Calculated properties

tetragonal CdThV<sub>2</sub>O<sub>8</sub> (#119) / r2SCAN+rVV10 / volume per atom 13.8 Å³ per atom
KCu3S2 (C2/m) / DFT-r2SCAN / volume per atom 17.8 Å³ per atom [observed: volume = 18.23 Å³/atom (diffraction)]
rhombohedral CsAcTe<sub>2</sub> (#166) / r2SCAN+rVV10 / volume per atom 45.7 Å³ per atom
cubic HfPd<sub>3</sub> (#221) / DFT-r2SCAN / ρ<sub>calc</sub> 13.10 g/cm^3 / E<sub>compound</sub> − E<sub>competing</sub> phases 16 meV/atom / cohesive energy of the solid 5.53 eV per atom / density of states at the Fermi level 0.13 per eV per atom